{"compound": "trigonal Al1 Ga1 In2 Sb4", "space_group": "P3m1, No. 156", "system": "(11-20) slab, 11.2 Å film", "method": "PBEsol", "electron affinity [eV]": 3.9}
{"compound": "tetragonal K1 La1 O6 Sn2", "space_group": "P4/mmm, No. 123", "method": "PBE0+D3(BJ)-ATM", "calculated band gap [eV]": 3.5}
{"compound": "monoclinic Pt2 S1 Se3", "space_group": "P2/m, No. 10", "system": "sheet, 1 layer", "method": "PET-OMat-S (machine-learned potential)", "remark": "doubtful: it includes the strain energy of another functional's geometry", "formation energy [eV/atom]": -0.4}
{"compound": "orthorhombic Ge1 Ni2 Si1", "space_group": "Pmc2_1, No. 26", "system": "(010) slab, 11.2 Å film", "method": "PBEsol", "surface energy [J/m2]": 2.2}
{"compound": "tetragonal N1 Se1 Ta1", "space_group": "P4/nmm, No. 129", "method": "PET-OMat-S (machine-learned potential)", "volume [Å³/atom]": 14}
{"compound": "monoclinic Mg1 O3 Si1", "space_group": "C2/m, No. 12", "method": "PBEsol", "mean electron effective mass [m_e]": 0.42}
{"compound": "tetragonal Fe1 O6 Pt1 Sr2", "space_group": "P4/mmm, No. 123", "method": "PBE", "lattice constant a [Å]": 3.976, "lattice constant c [Å]": 7.836, "density [g/cm³]": 7.000, "mean distance to the nearest neighbour [Å]": 2.110, "mean distance from Pt to its 6 nearest neighbours [Å]": 1.998}
{"compound": "monoclinic Cd3 Se4 Zn1", "space_group": "Cm, No. 8", "system": "(010) slab, 4.2 Å film", "method": "PBEsol+D3(BJ)", "calculated band gap [eV]": 2.6}
{"compound": "orthorhombic As3 Ga2 In1", "space_group": "Cmc2_1, No. 36", "system": "(010) slab, 3.5 Å film", "method": "PET-OMAD-S (machine-learned potential)", "surface energy [J/m2]": 0.5}
{"compound": "tetragonal WSi2", "space_group": "I4/mmm", "system": "neutral B interstitial, 27-atom cell", "method": "PBEsol", "density of states within about 0.4 eV of the Fermi level [states/eV per atom]": 0.224}
{"compound": "orthorhombic B1 N1", "space_group": "Fmm2, No. 42", "system": "sheet, 4 layers", "method": "HSE06@PBE", "calculated smallest direct gap [eV]": 5.435, "lab value": "B1 N1 (hexagonal (layered), P63/mmc): smallest direct gap = 6.42 eV (film, 300 K, photocurrent excitation spectroscopy)"}
{"compound": "Ga2AlP3", "space_group": "P3m1", "system": "(11-20) surface, 7.7 Å film", "method": "MS2", "calculated smallest direct gap [eV]": 1.776}